Simulation summary

- rhombohedral Mg₃Ta₂O₈ [R3̄m, #166]: revM11 computed direct gap Eg,dir 11.92 eV
- ZnTe [F-43m], +1.5% shear strain between [001] and [110]: HSE computed band gap Eg 2.18 eV; vs measured: unstrained ZnTe (F-43m): band gap = 2.26 eV
- Y4AsBiSb2 [Cmmm]: r2SCAN+SOC volume 28.9 Å³ per atom
- orthorhombic LiMgTlO₃ [Imm2, #44]: r²SCAN formation energy per atom -1.84 eV/atom
- tetragonal WMoGa [I4mm, #107]: HSE12s+SOC electronic density of states near the Fermi level (within about 0.2 eV) 0.643 states/eV per atom, average electron speed at the Fermi level 4.520 10⁵ m/s
- monoclinic LaY₃Sb₂Se₂ [Pm, #6], -1% biaxial strain in the (100) plane: r²SCAN electronic density of states near the Fermi level (within about 0.2 eV) 0.397 states/eV per atom, strain energy 1.816 meV/atom, average in-plane stress (tensile positive) -1.037 GPa
- rhombohedral MgBiO₃ [R3̄, #148], +2% biaxial strain in the (10-10) plane, other dimensions held: BEEF-vdW strain energy 7.879 meV/atom, average in-plane stress (tensile positive) 4.591 GPa
- ZrPtGe [F-43m]: LDA+SOC electron effective mass 1.14 mₑ
- Mg2YSi2 [P4/mmm], -1.6% biaxial strain in the (001) plane: mBEEF electronic density of states near the Fermi level (within about 0.2 eV) 0.293 states/eV per atom, strain energy 6.066 meV/atom, average in-plane stress (tensile positive) -3.020 GPa
- trigonal NaK₂I₃ [P3̄m1, #164]: GGA-PBEsol static εr 6.1
- tetragonal CaCo₂Si₂ [I4/mmm, #139], +3% uniaxial strain along [110], other dimensions held: GGA-PBEsol electronic density of states near the Fermi level (within about 0.2 eV) 0.497 states/eV per atom, strain energy 10.45 meV/atom, uniaxial stress σ (positive in tension) 7.194 GPa
- tetragonal MoNi₄ [I4/m, #87], -1.5% biaxial strain in the (001) plane: revTPSS electronic density of states near the Fermi level (within about 0.2 eV) 1.060 states/eV per atom